Calculated properties

r2SCAN+rVV10 gives the (010) surface of InAsTe3 (Cmc21) an ionization potential of 5.3 eV.
DFT (r2SCAN) gives GdTiO₃ (Pnma) a rigidity modulus of 81 GPa and an elastic modulus of 213 GPa.
DFT (r2SCAN) gives the Hf₃ZrC₂ (0001) surface (R-3m) a surface energy σ of 2.4 J m⁻².
DFT (r2SCAN) predicts that Ti₄CrGe₃ (P-31m) has a ρ of 6.24 g/cm³, an energy above the convex hull of competing phases of 23 meV per atom, an atomisation energy per atom of 4.86 eV per atom and a density of states at the Fermi level of 0.49 per eV per atom.
r2SCAN+rVV10 gives CuCd₂GaTe₄ (I-42m) a ρ of 5.90 g/cm³, an energy above the convex hull of competing phases of 24 meV per atom and an atomisation energy per atom of 2.87 eV per atom.
DFT (r2SCAN) gives Ba4AlSbO8 (Cmmm) a net spin moment of 0.0 Bohr magnetons per atom.
DFT (r2SCAN) predicts that the Na₅Ca₂Al(PO₄)₄ (1 1 1) surface (Cc) (remark: perhaps lowered by a distortion) has a surface energy σ of 0.9 J m⁻².
DFT (r2SCAN) gives Rh3In2Sn2 (C2/m) a formation energy per atom of -0.4 eV per atom.
r2SCAN+rVV10 gives Al₄SiC₄ (Pnma) a ρ of 3.05 g/cm³, an energy above the convex hull of competing phases of 33 meV per atom and an atomisation energy per atom of 5.84 eV per atom. As measured, Al4SiC4 (hexagonal, P63mc) has a density of 3.03 g/cm³.
DFT (r2SCAN) predicts that Na₅Hf₂F₁₃ (C2/m) has a net spin moment of 0.0 Bohr magnetons per atom.
r2SCAN+rVV10 gives Lu₂Se₂S (Fddd) an inverse polar-phonon emission rate of hot electrons of 10.1 fs, a hot-electron energy loss rate due to polar optical phonons of 1.992 eV/ps, a m_e* (hot electrons) of 0.398 mₑ, a polar LO-phonon emission time τ_em of hot holes of 8.2 fs, a power loss per hot hole to polar phonons of 2.460 eV/ps and a hot-hole effective mass of 0.781 mₑ.
DFT (r2SCAN) predicts that α-ZnP2 (P43212) has a calculated band gap of 1.6 eV. In experiments on it, the band gap is 2.18 eV (single crystal, 293 K).
r2SCAN+DMFT at 600 K with a fixed double counting, paramagnetic predicts that Ti₂CuGa (P4/mmm) has a DMFT-calculated electronic gap of the paramagnet of 0.0 eV, an effective mass enhancement from dynamical mean-field theory of 1.40, a DMFT electronic specific heat coefficient per formula unit of 16.0 mJ/(mol K²), a maximum DMFT instantaneous local moment √⟨m_z²⟩ of 1.64 μ_B and a maximum persistent local magnetic moment along one axis in the paramagnetic state (DMFT) of 0.37 μ_B.
DFT (r2SCAN) predicts that Rb₂Se₂O₅ (P1) has a cell volume per atom of 21 A^3/atom.
r2SCAN+rVV10 gives the PrInTe₂ (0001) surface (R-3m) (remark: 4f levels left out) an ionization potential of 4.0 eV.
DFT (r2SCAN) gives Hf₃TiN₄ (R-3m) a formation energy per atom of -1.9 eV per atom.